V<sub>4</sub>O<sub>7</sub> in P-1, no. 2 / BEEF-vdW / mean atomic volume 10.3 A^3/atom [experiment: volume = 9.82 Å³/atom (diffraction)]
RbSb in P2<sub>1</sub>2<sub>1</sub>2<sub>1</sub>, no. 19 / HSE06 / calculated E<sub>g</sub> 1.10 eV [experiment: band gap = 0.88 eV]
chalcopyrite ZnSnP2 in I-42d, on the r2SCAN structure / r²SCAN with independent particles and G0W0's gap (remark: at long wavelengths) / index of refraction 3.15 / birefringence magnitude 0.0218
BiPS<sub>4</sub> in Ibca, no. 73 / r²SCAN+rVV10 / mean atomic volume 23.9 A^3/atom [experiment: volume = 24.13 Å³/atom (diffraction)]
FeBr<sub>2</sub> in P-3m1, no. 164 / r²SCAN+U+rVV10 / Fe spin moment 3.64 Bohr magnetons [experiment: ordered moment = 4.4 μB (hexagonal, for Fe, neutron diffraction)]
HgYCsSe<sub>3</sub> in Cmcm, no. 63, using the r2SCAN-rVV10 relaxed structure / G0W0 and the Wannier-Mott model, for the lowest exciton, which may be dark or indirect (remark: with the binding by the Wannier–Mott model) / calculated optical bandgap (E<sub>g</sub>^opt) 2.75 eV [experiment: optical gap = 2.54 eV (orthorhombic, single crystal, (001) face)]
Mn3O4 in I41/amd / PET-OMATPES (a learned potential that was trained on r²SCAN), at its own relaxed structure and not DFT's / mean atomic volume 11.2 A^3/atom [experiment: volume = 11.25 Å³/atom (295 K, diffraction)]
LuIr2 in Fd-3m / r²SCAN0 / formation energy per atom -0.94 eV per atom
D88 Ti<sub>5</sub>Si<sub>3</sub> / optB86b-vdW / isotropic shear modulus 94.8 GPa / E<sub>iso</sub> 233 GPa / isotropic Poisson's ratio 0.230 / C<sub>11</sub> 286 GPa / C<sub>12</sub> 116 GPa / C<sub>13</sub> 56.4 GPa [experiment: shear modulus = 96 GPa (single crystal, Hill average of elastic constants measured by resonance), Young's modulus = 225 GPa (Mn5Si3 type), Poisson's ratio = 0.22 (hexagonal D88 (Mn5Si3 type), single crystal, derived from measured single-crystal elastic constants), C11 = 285 GPa (hexagonal Ti5Si3, 298 K), C12 = 106 GPa (single crystal, rectangular parallelepiped resonance), C13 = 53.4 GPa (single crystal, rectangular parallelepiped resonance)]
chalcopyrite FeAgSe<sub>2</sub> in I-42d, no. 122 / OFR2 / formation energy per atom -0.19 eV per atom
rock-salt CaO in Fm-3m / HSEsol / mean atomic volume 13.4 A^3/atom [experiment: volume = 13.94 Å³/atom (298 K, diffraction)]
HgF in I4/mmm, no. 139 / HSE06, corrected for spin-orbit coupling / calculated minimum direct energy gap 3.96 eV
chalcopyrite ZnGeP2 in I-42d / optB86b-vdW / formation energy per atom -0.22 eV per atom [experiment: formation enthalpy = -96.7 kJ/mol]
bixbyite In<sub>2</sub>O<sub>3</sub> in Ia-3, no. 206 / r2SCAN / a 10.155 Å [experiment: a = 10.118 Å (bcc cubic)]
eulytine-type Bi<sub>4</sub>Ge<sub>3</sub>O<sub>12</sub> / PBE+D3 / C<sub>33</sub> 116 GPa / C<sub>44</sub> 40.5 GPa / C<sub>66</sub> 40.5 GPa [experiment: C44 = 43.6 GPa (single crystal, 298 K)]
RuIn3 in P42/mnm / optB86b-vdW / a 7.032 Å / lattice constant c 7.287 Å [experiment: a = 6.995, c = 7.236 Å (powder X-ray diffraction)]
perovskite ScNdO<sub>3</sub> / optB88-vdW / B<sub>0</sub> 167 GPa
monoclinic KZn4B3O9 in P2/c, no. 13, structure from r2SCAN relaxation / HSE06 / calculated E<sub>g</sub> 4.75 eV
Cr5Si3 in I4/mcm / RPBE / formation energy per atom -0.27 eV per atom [experiment: formation enthalpy = -64 kcal/mol (298 K)]
cubic RbBH<sub>4</sub> in F-43m, no. 216 / BEEF-vdW / C<sub>33</sub> 27.8 GPa / C<sub>44</sub> 5.2 GPa / C<sub>66</sub> 5.2 GPa
defect chalcopyrite Ga<sub>2</sub>ZnS<sub>4</sub> / SCAN / a 5.299 Å / lattice constant c 10.372 Å [experiment: a = 5.274, c = 10.44 Å (defect chalcopyrite, 298 K, structure assignment uncertain)]
orthorhombic ZnAs / optB86b-vdW / a 5.705 Å / unit-cell parameter b 7.260 Å / lattice constant c 7.558 Å [experiment: a = 5.673, b = 7.275, c = 7.557 Å (300 K, diffraction, on the paper's own axes)]
ZnO / PBEsol (remark: without LO-TO splitting) / top zone-centre optical mode 531 cm⁻¹ [experiment: highest zone-centre phonon = 551.7 cm⁻¹ (single crystal, 10 K, inelastic neutron scattering)]
B27 FeB / PET-OMat (a learned potential that was trained on PBE), at its own relaxed structure and not DFT's / formation energy per atom -0.37 eV per atom [experiment: formation enthalpy = -71.13 kJ/mol, or -0.3686 eV/atom (298 K)]
AlNb<sub>4</sub>C<sub>3</sub> MAX phase / r²SCAN+D4 / isotropic shear modulus 156 GPa / E<sub>iso</sub> 382 GPa / isotropic Poisson's ratio 0.223 / C<sub>11</sub> 448 GPa / C<sub>12</sub> 131 GPa / C<sub>13</sub> 137 GPa [experiment: shear modulus = 127 GPa, Young's modulus = 306 GPa (413 MAX phase), Poisson's ratio = 0.2 (413 MAX phase)]
tetragonal BiOBr / revPBE+D3 (remark: without LO-TO splitting) / top zone-centre optical mode 450 cm⁻¹
Pd / LAK / mean atomic volume 16.3 A^3/atom [experiment: volume = 14.71 Å³/atom (diffraction)]
Mg<sub>3</sub>SrSiN<sub>4</sub> in I4<sub>1</sub>/a, no. 88 / LAK / a 11.552 Å / lattice constant c 13.538 Å [experiment: a = 11.495, c = 13.512 Å (293 K, diffraction)]
Rh<sub>3</sub>Hf in Pm-3m, no. 221 / rVV10 / formation energy per atom -0.73 eV per atom
CdCl2-type CoCl2 in R-3m, on the r2SCAN+U+rVV10 structure / PBE0 / calculated minimum direct energy gap 5.02 eV [experiment: optical gap = 3.35 eV (single crystal, charge-transfer absorption edge)]
ThOTe in P4/nmm / rVV10 / calculated minimum direct energy gap 0.41 eV [experiment: optical gap = 1.45 eV (at an unstated temperature, by optical absorption, on a single crystal)]
Si / PBE+D3 / isotropic shear modulus 63.3 GPa / E<sub>iso</sub> 154 GPa / isotropic Poisson's ratio 0.219 / C<sub>11</sub> 156 GPa / C<sub>12</sub> 59.8 GPa / C<sub>13</sub> 59.8 GPa [experiment: shear modulus = 65 GPa, Young's modulus = 179 GPa (single crystal, 298 K, whisker), Poisson's ratio = 0.22 (polycrystal, polysilicon), C11 = 166 GPa (single crystal, 300 K), C12 = 63.9 GPa (cubic, single crystal, 298 K), C13 = 63.9 GPa (single crystal, literature standard; sample axes, axes 1 and 2 not cube axes)]